{"compound": "Ni6InAs", "space_group": "#123", "method": "MACE-MPA-0 (machine-learned potential)", "remark": "without LO-TO splitting", "highest Γ-point phonon frequency [1/cm]": 241}
{"compound": "Zn4TeSe2S", "space_group": "P-42m", "method": "PW91", "remark": "without LO-TO splitting", "highest Γ-point phonon frequency [1/cm]": 261}
{"compound": "lonsdaleite (C)", "method": "DFT (PBEsol)", "remark": "without LO-TO splitting", "highest Γ-point phonon frequency [1/cm]": 1314, "experimental value": "C (diamond, Fd-3m): highest zone-centre phonon = 1332 cm⁻¹ (single crystal, Raman)"}
{"compound": "SnS", "system": "nanosheet", "method": "DFT (PBEsol)", "remark": "without LO-TO splitting", "highest Γ-point phonon frequency [1/cm]": 298}
{"compound": "AuCu2", "space_group": "#164", "system": "uniaxially strained by -1% along [0001]", "method": "revPBE", "remark": "without LO-TO splitting", "highest Γ-point phonon frequency [1/cm]": 226}
{"compound": "In6GaSbAs6", "space_group": "#160", "method": "PET-OMat-S (machine-learned potential)", "remark": "without LO-TO splitting", "highest Γ-point phonon frequency [1/cm]": 234}
{"compound": "CdPbS2", "space_group": "#123", "system": "under an applied pressure of 2 GPa", "method": "DFT-LDA", "remark": "without LO-TO splitting", "highest Γ-point phonon frequency [1/cm]": 231}
{"compound": "frankdicksonite (BaF2)", "method": "DFT (PBEsol)", "remark": "without LO-TO splitting", "highest Γ-point phonon frequency [1/cm]": 243, "experimental value": "highest zone-centre phonon = 240.9 cm⁻¹ (fluorite, single crystal, 300 K, Raman spectroscopy)"}
{"compound": "VWCN", "space_group": "#25", "method": "SevenNet-l3i5 (machine-learned potential)", "remark": "without LO-TO splitting", "highest Γ-point phonon frequency [1/cm]": 727}
{"compound": "4H-SiC", "space_group": "#186", "method": "Vashishta (force field)", "remark": "without LO-TO splitting", "highest Γ-point phonon frequency [1/cm]": 1047, "experimental value": "SiC (3-layer polytype, F-43m): highest zone-centre phonon = 795 cm⁻¹ (Raman)"}
{"compound": "Se", "space_group": "#152", "system": "ε_biax = +2% in the (0001) plane, all other strains zero", "method": "PBE+D3(BJ)", "remark": "without LO-TO splitting", "highest Γ-point phonon frequency [1/cm]": 204, "experimental value": "unstrained Se (trigonal, P3121): highest zone-centre phonon = 237 cm⁻¹ (A1 mode, Raman scattering)"}
{"compound": "P", "system": "nanosheet, ε_biax = -0.8% in plane", "method": "vdW-DF-C09", "remark": "without LO-TO splitting", "highest Γ-point phonon frequency [1/cm]": 471}